Simulation summary

| Compound | Symmetry | System | Method | Remark | Calculated direct gap E_g^dir [eV] | measured |
|---|---|---|---|---|---|---|
| orthorhombic Tb4GaSbS9 | Aea2 | - | BLYP | 4f levels left out | 2.18 | band gap = 2.44 eV (orthorhombic) |
| tetragonal InPS4 | I-4 | single point on the r2SCAN geometry | G₀W₀@r2SCAN | - | 4.15 | band gap = 3.44 eV |
| weissbergite (thallium antimony sulfide) | P-1 | - | RPBE | - | 2.04 | smallest direct gap = 1.69 eV (300 K, reflectivity) |
| rhombohedral AgBiP2Se6 | R-3 | - | LDA | - | 1.27 | smallest direct gap = 1.67 eV (20 K, micro-thermoreflectance) |
| T′-Nd2CuO4 | I4/mmm | on the r2SCAN+U structure | CAM-B3LYP | 4f levels left out | 5.83 | - |
| monoclinic Tl2Hg3S4 | C2/c | - | vdW-DF3-opt2 | - | 1.60 | - |
| trigonal Ba5Nb4O15 | P-3m1 | single point on the r2SCAN geometry | an optimally tuned hybrid with spin-orbit coupling | - | 4.68 | smallest direct gap = 3.9 eV (powder, diffuse reflectance) |
| trigonal calcium iodide | P-3m1 | geometry: r2SCAN-rVV10 | HSE06 | - | 5.21 | - |
| ZnSb2O6 | P42/mnm | - | HSE06, corrected for spin-orbit coupling | - | 2.86 | band gap = 3.31 eV (single crystal, 295 K, UV-vis absorption edge) |
| OsTe2 | Pa-3 | - | r2SCANh | - | 0.67 | - |
| NaCl-type barium selenide | - | - | PBE0 | - | 3.75 | smallest direct gap = 3.66 eV (NaCl structure, 2 K, at X) |
| SbO2 | Pna21 | - | B3LYP | - | 3.54 | band gap = 3.26 eV (powder, UV-vis absorption at room temperature) |
| monoclinic Ba2V4Te3O18 | C2/c | - | HSE06+D3 | - | 4.30 | - |
| Ni3TeO6 | R3 | on the r2SCAN+U structure | TASK | - | 2.13 | band gap = 2.6 eV (single crystal, optical transmittance) |
| trigonal magnesium bromide | P-3m1 | - | HSE06+D3 | - | 5.63 | band gap = 8.2 eV |
| orthorhombic aluminium oxychloride | Pmmn | - | r2SCANh | - | 7.71 | - |
| monoclinic Pb2NbO2(SeO3)2Cl | P21 | - | HSEsol | - | 3.80 | - |
| monoclinic phosphorus pentaselenide | P21/c | geometry: r2SCAN-rVV10 | r2SCANh | - | 1.93 | - |
| tetragonal Sm2Ti2O5S2 | I4/mmm | single point on the r2SCAN geometry | DD-r2SCANH | 4f levels left out | 2.27 | band gap = 2.13 eV |
| chalcopyrite manganese germanium diarsenide | - | single point on the r2SCAN geometry | HSE06 | - | 1.93 | - |
| orthorhombic Ag2VI3O11 | Pbca | - | r2SCAN+D3 | - | 1.02 | - |
| dreyerite (BVO) | - | - | AM05 | - | 2.61 | - |
| beta-potassium hexafluoroaluminate | - | - | BEEF-vdW | - | 6.50 | - |
| chalcopyrite lithium gallium telluride | - | geometry: r2SCAN-rVV10 | mTASK | - | 3.11 | band gap = 2.31 eV (chalcopyrite) |